DFT results

With rVV10, we obtain for C10H4Br2N4S4 in P2_1/c a lowest optical-branch frequency at the BZ center (negative for an imaginary mode) of 30.05 1/cm.
With PBEsol, we obtain for Ba3ZrHf2O9 in P4/mmm (at 3 GPa) an electron band mass of 0.50 mₑ.
Calculations on IrPtAg2Al4 in P4mm with r2SCAN yield an atomic volume of 15.1 Å³ per atom.
Calculations on Sc2Hf5ZrN8 in I4/mmm (under 2 GPa) with PBEsol yield a density of states within about 0.4 eV of the Fermi energy of 0.280 states/eV per atom.
Calculations on ScBi2S4 in R-3m (in the unit cell of ScBi2Se4) with LDA (remark: doubtful: a control may not isolate what it is meant to, or may not be quite as described) yield a density of states within about 0.2 eV of the Fermi energy of 0.693 states/eV per atom.
With GW (G₀W₀@r²SCAN), we obtain for Si3Ge5 in R3m a computed band gap of 0.89 eV.
With PBEsol, we obtain for Ca4AsS2Cl in I4/mmm a single-crystal elastic constant C13 of 19.23 GPa, a single-crystal elastic constant C33 of 99.09 GPa, a single-crystal elastic constant C44 of 27.06 GPa, a polycrystalline Poisson's ratio ν (Hill average) of 0.224, an aggregate compressional wave velocity V_P of 5.757 km s⁻¹ and a polycrystalline transverse sound velocity of 3.433 km s⁻¹.
With HSE06, we obtain for Ba2BiTaO6 in C2/m (-1% uniaxial deformation along [100]) a computed E_g^dir of 3.485 eV. Experiment gives Ba2BiTaO6 (R-3) a band gap of 3.2 eV (film, 40 nm, optical absorption).
Calculations on Cs3K2AgSb2 in R-3m (biaxially strained by -1.2% in the (10-10) plane) with HSE06 yield a lattice strain Δd/d_0 of the (10-10) planes of 0.680 %.
With PBEsol, we obtain for BeCd5S2Te4 in P3m1 (remark: without LO-TO splitting) a highest optical phonon frequency at Γ of 564 1/cm.
With HSE06, we obtain for ordered Mo0.5W0.5N2 in P-6m2 an electron band mass of 0.52 mₑ.
Calculations on RbRuS2 in C2/c (at 1.5 GPa) with PET-OMat-S (machine-learned potential) yield an atomic volume of 25.8 Å³ per atom.